First-principles data

In the lab, Sn (Fd-3m) shows a volume of 34.19 Å³/atom (diffraction). According to PBEsol, alpha-Sn (Fd-3m, no. 227) has an average volume per atom of 34.7 Å^3/atom.
According to revPBE+D3(BJ), NaRbO8I2 (R-3m, no. 166) has a CBM effective mass of 0.65 m_e.